According to PET-OMat-S (machine-learned potential), monoclinic Pt7NiGeSi7 (Pm) has a volume of 15.1 Å3/atom. At the SevenNet-l3i5 (machine-learned potential) level, orthorhombic PbHfSi2O8 (Cmm2) shows a volume of 10.6 Å3/atom. According to MACE-MPA-0 (machine-learned potential), monoclinic Sn3Ge3SeS2Te3 (Cm) has a volume of 27.8 Å3/atom. At the PBE level, ilmenite-type MgGeO3 (R-3) shows a volume of 10.3 Å3/atom. Experimentally, it has a volume of 9.67 Å³/atom (diffraction).